First-principles data

Q: What does DFT-r2SCAN give for WPtCu (space group P4/nmm, tetragonal)?
A: The formation energy from the elements is -0.15 eV/atom.

Task: estimate the DFT (LDA) result for ScCuSnS₃ (space group Cmc2₁, orthorhombic) (remark: doubtful: it includes the strain energy of another functional's geometry).
Answer: formation energy from the elements -1.11 eV/atom

Q: What does WC give for TiIrBi (space group F-43m, cubic)?
A: The directionally averaged hole effective mass (harmonic mean) is 0.361 m0, the polycrystalline shear modulus in the Voigt-Reuss-Hill approximation is 47.81 GPa, the E_VRH is 129.7 GPa, the elastic modulus C11 is 217.9 GPa and the elastic modulus C12 is 117.3 GPa.

Q: What does optPBE-vdW give for BaCuSn₃ (space group I4mm, tetragonal)?
A: The formation energy from the elements is -0.42 eV/atom.

Task: estimate the BEEF-vdW result for YAuSTe (space group R-3m).
Answer: average electron effective mass 0.55 m0

Q: What does DFT (LDA) give for GeS₂ (space group P4₂/nmc, tetragonal) (applied [100]–[001] shear of +2.4%)?
A: The calculated electronic band gap is 0.95 eV.
As measured, unstrained GeS2 (amorphous) has an optical gap of 3.2 eV (298 K, approximate).

Task: estimate the r2SCAN+SOC result for Na₄BaSr₃As₄ (space group P-43m, cubic).
Answer: ΔE_mix vs. F-43m NaSrAs and F-43m NaBaAs 4.684 meV atom⁻¹

Q: What does DFT (LDA) give for Mg₂AgInS₄ (space group I-42m, tetragonal)?
A: The calculated min. direct gap is 1.520 eV.

Task: estimate the AM05 result for MgAs₂O₆ (space group P-31m, trigonal).
Answer: average electron effective mass 0.37 m0

Task: estimate the DFT-HSE06 result for Ta₂Ti₃Ir (space group R-3m, rhombohedral) (remark: without LO-TO splitting).
Answer: highest phonon wavenumber at q = 0 (without LO–TO splitting) 449 cm⁻¹

Task: estimate the GW (G0W0 from HSE06) result for BeZn₂Te₃ (space group P3m1, trigonal).
Answer: calculated electronic band gap 3.05 eV

Q: What does DFT-r2SCAN give for Zn₂SiO₄ (space group I-42m, tetragonal) (under 12 GPa)?
A: The cell volume per atom is 11.2 Å3/atom.
When Zn2SiO4 (R-3) at ambient pressure is measured, the volume is 12.42 Å³/atom (diffraction).

Q: What does optB88-vdW give for alpha-PbO (space group P4/nmm, tetragonal) (-1.5% isotropic strain within the (110) plane)?
A: The cell volume per atom is 20.1 Å3/atom.
In experiments on unstrained PbO (P4/nmm), the volume is 19.67 Å³/atom (182 K, diffraction).

Q: What does DFT-PBEsol give for AlB4N3P2 (space group Imm2)?
A: The polycrystalline shear wave velocity is 6.221 km s⁻¹ and the θD^el is 980.6 K.

Q: What does DFT-PBEsol give for YScZn₂ (space group P4/mmm, tetragonal)?
A: The formation energy from the elements is -0.36 eV/atom.

Task: estimate the vdW-DF result for Mg₆Zn₂N (space group P4/mmm, tetragonal).
Answer: electronic density of states near the Fermi level (within about 0.2 eV) 0.283 states/eV per atom

Q: What does PET-OMAD-S (machine-learned potential) give for TlPbTeCl (space group R3m)?
A: The cell volume per atom is 33.0 Å3/atom.

Q: What does vdW-DF3-opt2 give for La2SSeH2 (space group P-3m1)?
A: The directionally averaged hole effective mass (harmonic mean) is 0.889 m0, the polycrystalline shear modulus in the Voigt-Reuss-Hill approximation is 54.56 GPa, the E_VRH is 133.2 GPa, the elastic modulus C11 is 160.2 GPa and the elastic modulus C12 is 44.46 GPa.

Q: What does DFT-HSE06 give for BaYPd₂Al₄ (space group Amm2, orthorhombic)?
A: The calculated electronic band gap is 0.00 eV.

Task: estimate the PET-OMAD-S (machine-learned potential) result for InAl₂GaAs₂Sb₂ (space group Pm, monoclinic) (+1.5% isotropic strain within the (010) plane).
Answer: lowest zone-center optical phonon frequency (negative if imaginary) 38.97 cm⁻¹

Task: estimate the SCAN result for In₄AlN₅ (space group Imm2, orthorhombic) (remark: doubtful: it includes the strain energy of another functional's geometry).
Answer: formation energy from the elements -0.34 eV/atom

Q: What does DFT-HSE06 give for Cs2SrF4 (space group I4/mmm) (at 4 GPa)?
A: The a is 4.612 angstrom, the cell length c is 14.52 angstrom, the theoretical density is 4.619 g/cc, the average nearest-neighbor distance is 2.447 angstrom, the minimum first-shell coordination distance d_min of F is 2.306 angstrom and the longest F–neighbour distance in the first coordination sphere is 2.367 angstrom.

Task: estimate the DFT (LDA) result for CaMgW₂O₈ (space group I-4, tetragonal).
Answer: cell volume per atom 11.3 Å3/atom

Task: estimate the r2SCAN+D3(BJ) result for beta-GaTe.
Answer: calculated electronic band gap 0.76 eV
Experimentally, GaTe (P63/mmc) has a smallest direct gap of 1.45 eV (film, optical transmission).

Task: estimate the DFT-HSE06 result for Ti6N (space group P-31m).
Answer: lowest zone-center optical phonon frequency (negative if imaginary) 177.8 cm⁻¹

Task: estimate the DFT-HSE06 result for Y₂PtPd (space group Fm-3m, cubic) (remark: doubtful: it includes the strain energy of another functional's geometry).
Answer: formation energy from the elements -1.20 eV/atom

Q: What does DFT-PBEsol give for ThSF₂ (space group Pmmn, orthorhombic)?
A: The cell volume per atom is 15.8 Å3/atom.

Task: estimate the PET-OMat-S (machine-learned potential) result for Co₂TaAl₃ (space group Cmmm, orthorhombic).
Answer: polycrystalline shear modulus in the Voigt-Reuss-Hill approximation 61.55 GPa, E_VRH 161.9 GPa, Hill-averaged Poisson ratio 0.315, longitudinal wave velocity of the polycrystalline aggregate 5.456 km s⁻¹, polycrystalline shear wave velocity 2.836 km s⁻¹ and θD^el 394.6 K

Q: What does DFT-HSE06 give for KIrS₂ (space group R3m, rhombohedral) (+3% [0001] uniaxial strain, lateral dimensions fixed)?
A: The average nearest-neighbor distance is 2.598 angstrom, the minimum first-shell coordination distance d_min of K is 3.168 angstrom and the longest K–neighbour distance in the first coordination sphere is 4.077 angstrom.

Task: estimate the SevenNet-l3i5 (machine-learned potential) result for Mg₃SOSe (space group Cc, monoclinic).
Answer: maximum zone-centre phonon frequency ω_max of the modelled cell 470.0 cm⁻¹ and ΔE_mix vs. Cc Mg₃S₂Se and Cc Mg₃O₂Se 40.28 meV atom⁻¹

Task: estimate the RPA@r2SCAN result for Sc₂InAlN₄ (space group P4mm, tetragonal).
Answer: formation energy from the elements -1.26 eV/atom

Task: estimate the DFT-PBEsol result for CaCdO₂ (space group Pnma, orthorhombic).
Answer: cell volume per atom 13.4 Å3/atom